{"compound": "BaCaCdAs2 (100)", "space_group": "Cmc21", "system": "6.6 Å thick", "method": "HISS", "remark": "doubtful: it includes the strain energy of another functional's geometry", "surface energy σ [J/m^2]": 0.88}
{"compound": "Mo2Sb3", "space_group": "C2/m", "method": "OFR2", "remark": "doubtful: it includes the strain energy of another functional's geometry", "formation energy from the elements [eV atom⁻¹]": -0.01}
{"compound": "CaLaCuTe3", "space_group": "P21/m", "system": "(010) surface, 8.6 Å film", "method": "r2SCAN+rVV10", "surface energy σ [J/m^2]": 0.70}
{"compound": "Hf3Se", "space_group": "Cmcm", "method": "DFT-PBEsol", "density of states within about 0.2 eV of the Fermi energy [states/eV per atom]": 0.601, "Hill-averaged shear modulus GH [GPa]": 52.62, "aggregate Young's modulus Y (VRH) [GPa]": 139.3, "Poisson's ratio (Voigt–Reuss–Hill average)": 0.324, "longitudinal acoustic velocity (polycrystalline average) [km/s]": 3.923, "polycrystalline transverse sound velocity [km/s]": 2.003}
{"compound": "Y2PdAg", "space_group": "P4/mmm", "method": "DFT-HSE06", "density of states within about 0.2 eV of the Fermi energy [states/eV per atom]": 0.640, "average vF [10⁵ m/s]": 5.937}
{"compound": "InGa3PSb3", "space_group": "Amm2", "system": "Sn on the Sb site (Sn_Sb) (next to 3 Ga and 1 In), on 1 of 12 sublattice sites", "method": "DFT-r2SCAN", "a-axis length [Å]": 4.269, "lattice parameter b [Å]": 8.570, "lattice constant c [Å]": 12.24, "average of the 4 shortest interatomic distances from the doping site [Å]": 2.652, "atomic volume change ΔΩ/Ω0 [%]": 0.019}
{"compound": "TaVB3", "space_group": "Cmcm", "system": "neutral B antisite on the vanadium site (B_V), relative to the pure elements, supercell of 50 atoms", "method": "r2SCAN+SOC", "remark": "doubtful: it includes the strain energy of another functional's geometry", "formation energy [eV]": 4.90}
{"compound": "Se3S5", "space_group": "P1", "method": "HSE06+D3(BJ)", "remark": "doubtful: it includes the strain energy of another functional's geometry", "mixing energy relative to Se and S in the C2221 structure [meV atom⁻¹]": 27.24}
{"compound": "Ba2In2O5", "space_group": "C2/m", "system": "Ga on the In site (Ga_In), on 1 of 8 sublattice sites", "experimental value": "Ba2In2O5 (Ima2): optical gap = 2.94 eV (at an unstated temperature, by diffuse reflectance spectroscopy, on a polycrystal)", "method": "HISS", "remark": "doubtful: the cell isn't fully relaxed", "calculated max. energy gap near EF [eV]": 4.208, "calculated occupied-unoccupied gap [eV]": 4.208}
{"compound": "NbWS4", "space_group": "Cm", "system": "sheet, 1 layer", "method": "r2SCAN+D3(BJ)", "formation energy from the elements [eV atom⁻¹]": -1.03}
{"compound": "BiO2", "space_group": "P-1", "system": "Sc on the Bi site (Sc_Bi) (6-fold site), on 1 of 12 sublattice sites", "method": "PET-OMat-S (machine-learned potential)", "substitution energy [eV]": -3.79}
{"compound": "LiZnCl3", "system": "neutral Cl vacancy (4-fold site) in a sheet, 40-atom cell", "method": "DFT-PBEsol", "remark": "doubtful", "CBM depth below vacuum [eV]": 3.98}
{"compound": "Al6C3N2", "space_group": "R-3m", "system": "Rh on the Al site (Rh_Al) (next to 1 N), on 1 of 24 sublattice sites", "method": "DFT-r2SCAN", "remark": "doubtful: the moment doesn't fit the electron count, so bands are partly filled on this k-mesh", "total spin magnetic moment of the cell [μ_B]": 2.996, "largest local magnetic moment (spin contribution) [μ_B]": 1.329}
{"compound": "Sr2Cu3O5", "space_group": "Immm", "method": "DFT-r2SCAN", "formation energy from the elements [eV atom⁻¹]": -1.67}
{"compound": "CuBSe2 (010)", "space_group": "Pna21", "system": "11.0 Å thick", "method": "DFT-HSE06", "calculated bandgap [eV]": 2.58}
{"compound": "Nb3MoAl2C2", "space_group": "P3m1", "method": "DFT-HSE06", "calculated bandgap [eV]": 0.00}
{"compound": "TaAgS2", "space_group": "P63/mmc", "system": "neutral Ta monovacancy (V_Ta), periodic cell with 32 atoms", "method": "B3PW91", "remark": "doubtful", "total spin magnetic moment of the cell [μ_B]": 1}
{"compound": "BaSr2Te3", "space_group": "C2/c", "method": "GAM", "formation energy from the elements [eV atom⁻¹]": -1.41}
{"compound": "LaIrAl3 (100)", "space_group": "I4mm", "system": "8.6 Å thick", "method": "DFT-HSE06", "remark": "doubtful: it includes the strain energy of another functional's geometry", "surface energy σ [J/m^2]": 1.38}
{"compound": "AA-stacked graphite (C)", "system": "2D sheet, number of layers: 4", "experimental value": "C (graphene monolayer, P63/mmc): work function = 4.4 eV (monolayer, UPS)", "method": "rev-vdW-DF2", "remark": "doubtful", "E_vac − EF [eV]": 4.44}
{"compound": "Ni3Sb2As2", "space_group": "P21/c", "system": "(010) surface, 12.7 Å film", "method": "BEEF-vdW", "remark": "doubtful: it includes the strain energy of another functional's geometry", "surface energy σ [J/m^2]": 0.78}
{"compound": "stannite Cu2HgSiTe4", "space_group": "I-42m", "system": "Pt substituting for Si, 1 in 5", "method": "optB88-vdW", "substitution energy [eV]": 0.49}
{"compound": "BaSrAl2", "space_group": "Cmcm", "system": "(110) surface, 13.1 Å film", "method": "WC", "density of states within about 0.2 eV of the Fermi energy [states/eV per atom]": 0.978}
{"compound": "Cs2PdI2Cl4", "space_group": "I4/mmm", "system": "(100) surface, 16.1 Å film", "method": "DFT-PBEsol", "ionisation energy [eV]": 6.29}
{"compound": "TaSiTe", "space_group": "P4/nmm", "system": "2D sheet, 1 layer thick", "method": "HSE06+D3(BJ)", "E_vac − EF [eV]": 4.24}
{"compound": "Ni3Zn2B", "space_group": "C2/m", "system": "Ga substituting for B, 1 in 6", "method": "DFT-PBEsol", "density of states within about 0.4 eV of the Fermi energy [states/eV per atom]": 0.417}
{"compound": "Ti4RhPd (101)", "space_group": "P4/mmm", "system": "11.6 Å thick", "method": "PET-MAD-S 1.6 (machine-learned potential)", "surface energy σ [J/m^2]": 2.35}
{"compound": "SiSe2", "space_group": "P21/c", "system": "Ir on the Si site (Ir_Si) (site 2 of 2), on 1 of 8 sublattice sites", "method": "rVV10", "a-axis length [Å]": 6.223, "lattice parameter b [Å]": 17.29, "lattice constant c [Å]": 6.234, "average of the 4 shortest interatomic distances from the doping site [Å]": 2.405, "atomic volume change ΔΩ/Ω0 [%]": -0.567}
{"compound": "Cr3Rh4 (100)", "space_group": "I4/mmm", "system": "3.9 Å thick", "method": "DFT-HSE06", "remark": "doubtful: it includes the strain energy of another functional's geometry", "surface energy σ [J/m^2]": 2.40}
{"compound": "Ag2CuSnSe4", "space_group": "I-4", "system": "(100) surface, 14.7 Å film", "method": "r2SCAN+D3(BJ)", "density of states within about 0.2 eV of the Fermi energy [states/eV per atom]": 0.540}
{"compound": "InGa5PAs5", "space_group": "Cm", "method": "DFT-PBEsol", "harmonic mean of the directional hole effective masses [m0]": 0.069}
{"compound": "ZnSeF (100)", "space_group": "C2", "system": "17.0 Å thick", "method": "r2SCAN+D3(BJ)-ATM", "ionisation energy [eV]": 5.90}